DFT results

MAX-phase GaV2N was studied in r2SCAN, where its largest atomic moment equals 0.81 μB, its magnetisation equals 0.00 T, its size of the spin polarisation at Fermi level equals 0.00 % and its lead of parallel spins over the best other order equals -10 meV per magnetic atom. monoclinic Fe2Na2Ge2N (space group C2/m, no. 12) was studied in r2SCAN, where its largest atomic moment equals 2.23 μB, its magnetisation equals 0.00 T, its size of the spin polarisation at Fermi level equals 0.00 % and its lead of parallel spins over the best other order equals -250 meV per magnetic atom. Within r2SCAN+U, orthorhombic Fe3NaO5 (space group Pnnm, no. 58) is found to have a largest atomic moment of 3.94 μB, a magnetisation of 0.00 T and a lead of parallel spins over the best other order of -188 meV per magnetic atom. Within r2SCANh, triclinic NiZn16Tl15Li16S32 (space group P1, no. 1) (remark: the magnetic order is undecided) is found to have a largest atomic moment of 0.94 μB and a magnetisation of 0.01 T. hexagonal Sn3Y10Te3 (space group P-62m, no. 189) was studied in r2SCAN, where its largest atomic moment equals 0.30 μB, its magnetisation equals 0.08 T, its size of the spin polarisation at Fermi level equals 1 % and its lead of parallel spins over the best other order equals 8 meV per magnetic atom. Mo9O26 (space group P2/c) was studied in r2SCAN+U (remark: the magnetic order is undecided), where its largest atomic moment equals 0.20 μB, its magnetisation equals 0.00 T and its lead of parallel spins over the best other order equals 0.0 meV per magnetic atom. full-Heusler GaFeCo2 was studied in r2SCAN, where its largest atomic moment equals 2.95 μB, its magnetisation equals 1.32 T and its size of the spin polarisation at Fermi level equals 6 %. As measured, it has a saturation moment per atom of 1.26 μB. Within HSE06, triclinic FeCu7Sr16O28 (space group P1, no. 1) (remark: the magnetic order is undecided) is found to have a largest atomic moment of 3.02 μB and a magnetisation of 0.05 T.